Computed values

[DFT (r2SCAN)] IrPt4 [I4/m], under uniaxial strain of +2% in the [110] direction: lattice parameter c = 3.883 Å, ρ = 21.35 g cm⁻³, average nearest-neighbor distance ⟨dNN⟩ = 2.746 Å, smallest first-neighbour distance of platinum = 2.745 Å, longest Pt bond length in the first coordination shell = 2.851 Å, average lateral strain = -0.740 %
[HSE06+D3(BJ)] Hf2SeTe5Zr [Cm]: average volume per atom = 27 Å³ per atom
[HSEsol+SOC] BaBrHO [P6_3mc]: lowest zone-centre optic mode frequency (negative when imaginary) = 21.50 cm⁻¹
[hybrid DFT (HSE06)] AgHgPSe4 [Pc]: calculated E_gap = 1.8 eV
[HSE06+D3(BJ)] MgTe4Tl2 [R-3m]: average volume per atom = 33 Å³ per atom
[AM05] AuPdSnZr [F-43m], using the ZrPdCuSn cell parameters (remark: doubtful): average Fermi velocity = 6.557 10⁵ m/s
[N12] GaInP2 [Cmmm], external pressure of 6 GPa (remark: without LO-TO splitting): top zone-centre optical mode = 422 cm⁻¹; vs experiment: GaInP2 (alloy, F-43m) at ambient pressure: highest zone-centre phonon 372 cm⁻¹ (infrared transmission)
[hybrid DFT (HSE06)] Rb2CrH5 [P4/mmm] (remark: not the ground state): magnetization M = 0.4 μB per atom
[DFT (LDA)] CaMnP2Rh [I-4m2], +1% [100] uniaxial strain, lateral dimensions fixed: calculated E_gap = 0.0 eV
[DFT (r2SCAN)] AsIn5N2P2 [R3m]: lowest zone-centre optic mode frequency (negative when imaginary) = 33.94 cm⁻¹
[MACE-MPA-0+D3(BJ) (machine-learned potential)] Ca3S4Sb2Te2 [R-3m], (0001) in-plane biaxial strain of +0.75%: average volume per atom = 26 Å³ per atom
[DFT (PBEsol)] HfNbMo6 [P4/mmm] (remark: without LO-TO splitting): top zone-centre optical mode = 261 cm⁻¹
[DFT (PBEsol)] Al2S3SeZn [Cm]: largest normal-mode wavenumber at the simulation cell's Brillouin-zone center = 458.8 cm⁻¹, ΔH_mix relative to ZnAl2Se4 (P-42m) and ZnAl2S4 (P-42m) = 4.406 meV per atom
[DFT (r2SCAN)] In4Sn4Bi3Sb [P-43m] (remark: doubtful: the cell and its end members may not have kept one structure): ΔH_mix relative to InSnBi (F-43m) and InSnSb (F-43m) = -0.464 meV per atom
[DFT (LDA)] AsLu2O2 [I4/mmm]: average volume per atom = 16 Å³ per atom
[DFT (PBEsol)] InN2Sc [R-3m], (0001) in-plane biaxial strain of -1.5%: strain energy = 7.685 meV per atom, avg. in-plane stress (+ = tension) = -7.004 GPa